Simulation summary

[hybrid DFT (HSE06)] InGa₃N₄ in No. 156: calculated direct band gap = 1.863 eV [experiment: In0.25Ga0.75N (alloy, wurtzite, P63mc): band gap 2.71 eV (film, spectroscopic ellipsometry)]